Ga2B2As2PSb (space group P2); HSE06; average volume per atom 18.5 Å³ per atom
Na2RhO2F (space group P-3m1); r2SCAN; average volume per atom 11.1 Å³ per atom
MgCdSi2Sb2P2 (space group C2); PBEsol (remark: doubtful); low-frequency dielectric constant 15.4
SrAlO3 (space group Pm-3m), +1.5% shear strain between [110] and [001]; WC; density of electronic states g(E) within roughly 0.2 eV on either side of the Fermi level 0.757 states/eV per atom; energy difference ΔE with respect to the unstrained lattice 0.568 meV per atom; shear stress τ 1.156 GPa
aluminium nitride (AlN) (space group R3m), -0.8% uniaxial strain along [0001]; DSH; calculated bandgap energy 6.18 eV; vs lab value: unstrained AlN (2H, P63mc): band gap = 6.2 eV (direct)
Zr8AgAuIn2 (space group C2/m); PBEsol (remark: without LO-TO splitting); highest Γ-point phonon frequency 218 cm⁻¹
PtAu2 (space group P-3m1); PBEsol; resistivity–mean free path product in the basal plane 8.195 10⁻¹⁶ Ω m²; product of resistivity and electron mean free path along the c direction 11.10 10⁻¹⁶ Ω m²
CaRh2GaSi (space group I4mm); HISS+SOC; density of electronic states g(E) within roughly 0.2 eV on either side of the Fermi level 0.277 states/eV per atom
Z-phase NbCrN, +1% uniaxial strain along [001]; MACE-MPA-0 (machine-learned potential); average volume per atom 11.4 Å³ per atom; vs lab value: unstrained NbCrN (P4/nmm): volume = 11.36 Å³/atom (diffraction)
In2Ga2PAs3 (space group P3m1), at 4 GPa; PBEsol; minimum optical phonon frequency ω_min at the Γ point (imaginary modes negative) 34.40 cm⁻¹
K2CdThTe4 (space group P2/m); r2SCAN; average distance between Te and its 3 nearest neighbours 3.138 Å
ScAgSiSn (space group Pmmm); PBEsol; bulk modulus K 92 GPa
Zr2NbN3 (space group Immm); r2SCAN+D3(BJ); heat of formation -1.75 eV per atom
NbWS4 (space group Amm2); AM05; density of electronic states g(E) within roughly 0.2 eV on either side of the Fermi level 0.435 states/eV per atom
BaSrRu4Ge2AsP (space group Amm2); r2SCAN; density of electronic states g(E) within roughly 0.4 eV on either side of the Fermi level 0.455 states/eV per atom; highest Γ-point phonon frequency of the simulation cell 388.8 cm⁻¹; E_mix (ref. Sr2Ru4Ge2AsP and Ba2Ru4Ge2AsP, both Amm2) 13.33 meV per atom
KRbCdZn2Se4 (space group Cm); optB88-vdW; electron effective mass 0.18 m_e
AgCu2AsTe4 (space group I-42m), +1.6% biaxial strain in the (001) plane; PET-OMAD-S (machine-learned potential) (remark: without LO-TO splitting); highest Γ-point phonon frequency 195 cm⁻¹
Co2MnSn (space group Fm-3m); rMS-RPBEl; density of electronic states g(E) within roughly 0.2 eV on either side of the Fermi level 0.386 states/eV per atom; avg. Fermi velocity v_F 4.977 10⁵ m/s; spin polarization P close to the Fermi level 56.26 %; max. atomic spin moment m_s 3.344 μ_B; vs lab value: ordered moment = 3.6 μB (L2_1, for Mn)
Ti2CuAg3 (space group P-6m2), +1.5% biaxial strain in the (11-20) plane; EAM (force field); average volume per atom 17.2 Å³ per atom
Al5P2AsN2 (space group I-4m2); r2SCAN; electron effective mass 0.36 m_e
La2Pd2Sn (space group Immm); HSE06; calculated bandgap energy 0.00 eV
ZrIr2Pt (space group P4/mmm); PBEsol; minimum optical phonon frequency ω_min at the Γ point (imaginary modes negative) 132.7 cm⁻¹; ρ_ph(300 K) in the ab plane 7.786 micro-ohm cm; phonon-limited resistivity along the c axis at 300 K 8.610 micro-ohm cm; electron-phonon coupling constant λ 0.228; average distance an electron travels between collisions at 300 K 15.54 nm
Mg2Te3O (space group P21); r2SCAN-L; average volume per atom 27.7 Å³ per atom
CoZnSi (space group P21/m); PBEsol; average volume per atom 13.3 Å³ per atom